Bi2S3 (Pnma), H interstitial defect by r2SCAN+rVV10, against HSE06's band edges → min(E_T − E_V, E_C − E_T) for the deepest defect level 0.25 eV, donor energy level below the bottom of the conduction band 0.25 eV, energy of the defect's acceptor level (E_VBM = 0) 1.73 eV, formation energy of H_i⁺ at the VBM -0.47 eV
Ta3VCr7Al (P3m1) by r2SCAN → B_0 234 GPa
ZnMn4S8 (R-3m) by r2SCAN → B_0 52 GPa
Nb3Ru4Zn (P4/mmm), (102) facet by r2SCAN → specific surface energy 2.6 J/m2
orthorhombic La2TiO5 by a fit to the RPA's screening (on r2SCAN's bands) → reciprocal screening length 1.37 Å⁻¹
FeAlTiO5 (Cm) by r2SCAN+U, with faces that a learned potential relaxed and DFT didn't → E_form of a 5 nm particle from MLFF-relaxed slabs not re-relaxed in DFT -2.665 eV/atom
DySe2 (P4/nmm) by r2SCAN+rVV10 → G 42 GPa, Young's modulus 109 GPa
Zr5C3As2 (R-3m) by PBEsol → B_0 183 GPa
Ga2GeO5 (Pnnm) by G0W0 from r2SCAN → calculated smallest vertical QP gap minus fundamental QP gap (G₀W₀ without e–h interaction) 0.00 eV
AlB2-type NbB2 (P6/mmm) by LDA → average volume per atom 9 Å3/atom
Er3Cu4Ge4 (Immm), (001) facet by r2SCAN → specific surface energy 1.6 J/m2
Ta2Nb3Mo2 (R-3m), (11-20) facet by r2SCAN → specific surface energy 2.6 J/m2
La4GeAsTe2 (P2/m) by r2SCAN+rVV10 → G 36 GPa, Young's modulus 91 GPa
RbDyO2 (R-3m) by r2SCAN → average volume per atom 17 Å3/atom [experiment: volume 16.96 Å³/atom (diffraction)]
CaMgS2 (R-3m) by r2SCAN → ΔH_f -2.0 eV/atom
WFeB (Pnma), (001) facet by r2SCAN → specific surface energy 3.2 J/m2
CeScSi (I4/mmm), (001) facet by r2SCAN → specific surface energy 0.9 J/m2
Mg3Rh3Ga (I4mm) by LDA → ΔH_f -0.5 eV/atom
RhAs2 (P21/c), elements: metals by r2SCAN+rVV10 → minimum anti-site pair energy 4.41 eV
Ir4Al3Si (I4/mmm) by r2SCAN → density 13.63 g/cm³, energy above the lowest-energy combination of other phases 94 meV/atom, atomization energy per atom 6.35 eV/atom, DOS at E_F 0.21 per eV per atom
Li2Ni2N (P4/mmm) by r2SCAN → density 4.54 g/cm³, energy above the lowest-energy combination of other phases 55 meV/atom, atomization energy per atom 3.72 eV/atom, DOS at E_F 0.39 per eV per atom
BiAlO3 (Pcca), neutral O vacancy by r2SCAN+rVV10 → change in total supercell magnetisation on introducing a vacancy 0.00 Bohr magnetons
CdInSbTe (Pmn21), (010) facet, against: water by r2SCAN+rVV10 → semilocal IP 4.85 eV, χ (semilocal DFT) 4.12 eV
Fe3Pd8 (C2/m) by r2SCAN → magnetic moment 1.1 μB per atom